Calculated properties

Q: What does DFT (PBEsol) give for rocksalt ZrN (space group Fm-3m) (at 10 gigapascals)?
A: The lattice constant a is 4.502 Å, the density is 7.659 g/cm³, the mean distance to the nearest neighbour is 2.251 Å, the shortest distance from Zr to its first shell of neighbours is 2.251 Å, the longest distance from Zr to its first shell of neighbours is 2.251 Å and the change in volume is -3.394 %.
Measurements on ZrN (fcc, Fm-3m) at ambient pressure find a density of 7.32 g/cm³. Measurements on ZrN (rock salt, Fm-3m) at ambient pressure find a = 4.61 Å.

Task: estimate the DFT (PBEsol) result for Mg3NF3 (space group Pm-3m) (under biaxial strain of -1.2% in the (111) plane).
Answer: lattice constant a 4.185 Å, density 3.261 g/cm³, mean distance to the nearest neighbour 2.092 Å, shortest distance from Mg to its first shell of neighbours 2.092 Å, longest distance from Mg to its first shell of neighbours 2.092 Å and strain normal to the (111) plane 0.576 %
Experiment gives unstrained Mg3NF3 (cubic, Pm-3m) a = 4.216 Å (powder X-ray diffraction) and a density of 3.18 g/cm³ (X-ray density, powder X-ray diffraction).

Task: estimate the DFT (PBEsol) result for YGaN2 (space group P3m1) (under biaxial strain of -1.5% in the (11-20) plane).
Answer: lattice constant a 3.495 Å, lattice constant c 5.368 Å, density 5.372 g/cm³, mean distance to the nearest neighbour 2.005 Å, shortest distance from N to its first shell of neighbours 1.908 Å and longest distance from N to its first shell of neighbours 2.299 Å

Q: What does DFT (PBEsol) give for 2H-LiNbS2 (at 6 gigapascals)?
A: The lattice constant a is 3.276 Å, the lattice constant c is 12.43 Å, the density is 4.711 g/cm³, the mean distance to the nearest neighbour is 2.445 Å, the shortest distance from Nb to its first shell of neighbours is 2.455 Å and the longest distance from Nb to its first shell of neighbours is 2.455 Å.
As measured, LiNbS2 (P63/mmc) at ambient pressure has a = 3.331, c = 12.9 Å (diffraction).